Task: estimate the PBEsol+U result for β-MoZnO4.
Answer: theoretical largest gap near E_F 2.567 eV and theoretical energy gap between occupied and unoccupied states 2.567 eV
In the lab, it shows a band gap of 3.17 eV (powder, diffuse reflectance).

Task: estimate the GGA-PBEsol result for a (110) film of W3GeSi5 (about 9 Å thick, with Pd for the outermost Ge).
Answer: vacuum work function 4.6 eV

Task: estimate the HSEsol result for a neutral germanium-site vacancy (V(Ge)) (site 1 of 3) in SnGe3Si10 (R3m, rhombohedral) (periodic cell with 42 atoms).
Answer: electronic DOS in a window of about ±0.4 eV centered on the Fermi energy 0.082 states/eV per atom

Q: What does revTPSS give for phosphorus at the oxygen position (P(O)) in NbO (Pm-3m, cubic) (dopant: P, 16.7%)?
A: The electronic DOS in a window of about ±0.4 eV centered on the Fermi energy is 0.382 states/eV per atom.

Task: estimate the HSE result for the (1 0 0) surface plane of Sn2In4Au3 (I-4m2, tetragonal) (t_film = 4.6 Å).
Answer: electronic DOS in a window of about ±0.2 eV centered on the Fermi energy 0.448 states/eV per atom

Q: What does r2SCAN+SOC give for yttrium at the titanium position (Y(Ti)) (15-fold site) in Ti5Ge3 (P6_3/mcm, hexagonal) (1 in every 20 substituted)?
A: The electronic DOS in a window of about ±0.4 eV centered on the Fermi energy is 0.671 states/eV per atom.

Task: estimate the rVV10 result for a 2D form of Ga3TeSeS (Cm, monoclinic) (1 layer thick).
Answer: formation enthalpy -0.5 eV atom⁻¹

Task: estimate the PET-MAD-S 1.6 (machine-learned potential) result for the (1 0 0) surface plane of Zn3Ru (I4/mmm, tetragonal) (t_film = 9.3 Å).
Answer: surface energy 1.8 J/m2

Task: estimate the r²SCAN result for iodine at the sulfur position (I(S)) in a sheet of BiInS (1 in every 12 substituted) (remark: doubtful: a missing or small moment may come from starting with too little spin, or none).
Answer: substitution energy 1.2 eV

Task: estimate the r2SCAN-L result for a neutral titanium-site vacancy (V(Ti)) (11-fold site) in Ti2Si (P31m, trigonal) (Si-rich environment, 27 atoms per supercell) (remark: doubtful: it includes the strain energy of another functional's geometry).
Answer: energy of formation 2.7 eV

Q: What does r2SCAN+SOC give for the (0 1 0) surface plane of Co3Si (Cmcm, orthorhombic) (t_film = 3.7 Å)?
A: The vacuum work function is 4.5 eV.

Q: What does WC give for palladium at the nickel position (Pd(Ni)) (next to 2 Au and 10 Ni) in AuNi8 (I4/mmm, tetragonal) (dopant: Pd, 12.5%)?
A: The electronic DOS in a window of about ±0.4 eV centered on the Fermi energy is 1.504 states/eV per atom, the spin polarization near the Fermi level is -63.91 %, the total spin magnetic moment of the cell is 4.628 Bohr magnetons and the largest atomic spin magnetic moment is 0.675 Bohr magnetons.

Task: estimate the LDA result for the (1 1 0) surface plane of IrRuO4 (I4_1md, tetragonal) (t_film = 8.9 Å).
Answer: electronic DOS in a window of about ±0.2 eV centered on the Fermi energy 0.765 states/eV per atom

Task: estimate the r²SCAN result for Al substituting for Si (site 1 of 4) in Si (C2/m) (6.25% Al).
Answer: a-axis lattice constant 13.90 Å, b-axis lattice constant 3.838 Å, unit-cell parameter c 6.425 Å, average distance from the dopant site to its 4 nearest neighbors 2.451 Å and volume change per atom 1.497 %

Q: What does N12 give for the (1 1 0) surface plane of SnAgMg (I4/mmm, tetragonal) (t_film = 4.5 Å) (remark: doubtful)?
A: The vacuum work function is 3.7 eV.

Task: estimate the r²SCAN result for Ga3In2P5 (C2, monoclinic).
Answer: a-axis lattice constant 12.54 Å, b-axis lattice constant 5.636 Å and unit-cell parameter c 8.876 Å

Task: estimate the HSE result for tellurium at the sulfur position (Te(S)) in ε-In2S3 (1 in every 24 substituted).
Answer: substitution energy 1.1 eV

Q: What does r²SCAN give for Mn4Sc4Si3Ge (Pm, monoclinic)?
A: The electronic DOS in a window of about ±0.4 eV centered on the Fermi energy is 0.700 states/eV per atom, the spin polarization near the Fermi level is -25.77 %, the largest atomic spin magnetic moment is 3.713 Bohr magnetons and the formation energy referenced to the Pnma phases of ScMnSi and ScMnGe is 0.575 meV per atom.

Task: estimate the PET-OMat-S (machine-learned potential) result for silver at the calcium position (Ag(Ca)) (8-fold site) in IrCa4O6 (R-3c, rhombohedral) (1 in every 16 substituted).
Answer: substitution energy 5.9 eV

Q: What does PET-OMat-S (machine-learned potential) give for Bi2CaSrBa2 (P-4m2, tetragonal)?
A: The elastic Debye temperature θ_D is 144.2 K.

Q: What does mBEEF give for the (1 0 0) surface plane of SnAg2BaS2Se2 (C2, monoclinic) (t_film = 12.3 Å)?
A: The theoretical bandgap is 1.2 eV.

Task: estimate the HSE result for GaO (Imm2, orthorhombic).
Answer: theoretical minimum direct band gap 2.849 eV

Q: What does GGA-PBEsol give for Al2AgTi (I-4m2, tetragonal)?
A: The electronic DOS in a window of about ±0.4 eV centered on the Fermi energy is 0.792 states/eV per atom.

Q: What does GGA-PBEsol give for the (10-10) surface plane of Pb2MgS2Se (P-3m1, trigonal) (t_film = 14.0 Å)?
A: The theoretical minimum direct band gap is 0.980 eV.

Q: What does r²SCAN give for a neutral lanthanum-site vacancy (V(La)) (site 1 of 2) in Sn12ScLa3 (P4/mmm, tetragonal) (periodic cell with 32 atoms)?
A: The mean outward relaxation of the nearest neighbours around the defect is -0.150 Å and the largest atomic shift in the host crystal is 0.226 Å.

Task: estimate the optB88-vdW result for Zr2I5Br (Amm2).
Answer: formation enthalpy -1.5 eV atom⁻¹

Task: estimate the GGA-PBEsol result for a neutral silver-site vacancy (V(Ag)) in Ag2MgBa3 (P4/mmm, tetragonal) (24-site supercell, all Δμ = 0 relative to the elemental phases).
Answer: energy of formation 0.5 eV

Task: estimate the optB86b-vdW result for a neutral scandium interstitial (Sc(i)) in Cu2RuSc8 (P-1, triclinic) (periodic cell with 33 atoms).
Answer: electronic DOS in a window of about ±0.4 eV centered on the Fermi energy 0.942 states/eV per atom

Q: What does r²SCAN give for AlAg2BaSe4 (I222, orthorhombic)?
A: The electronic DOS in a window of about ±0.4 eV centered on the Fermi energy is 0.312 states/eV per atom.

Q: What does r²SCAN give for WRb2ClI5 (I4mm, tetragonal)?
A: The theoretical bandgap is 0.0 eV.

Task: estimate the HSE result for the (1 0 0) surface plane of Ni2Fe3 (Pmna, orthorhombic) (t_film = 6.0 Å) (remark: doubtful: the cells may be in different spin or electronic states, so their differences needn't come from the stated change).
Answer: electronic DOS in a window of about ±0.2 eV centered on the Fermi energy 0.457 states/eV per atom, spin polarization near the Fermi level -41.53 % and largest atomic spin magnetic moment 3.222 Bohr magnetons

Q: What does HISS+SOC give for Pb2CaSrTe4 (P2/m, monoclinic)?
A: The theoretical largest gap near E_F is 1.358 eV and the theoretical energy gap between occupied and unoccupied states is 1.358 eV.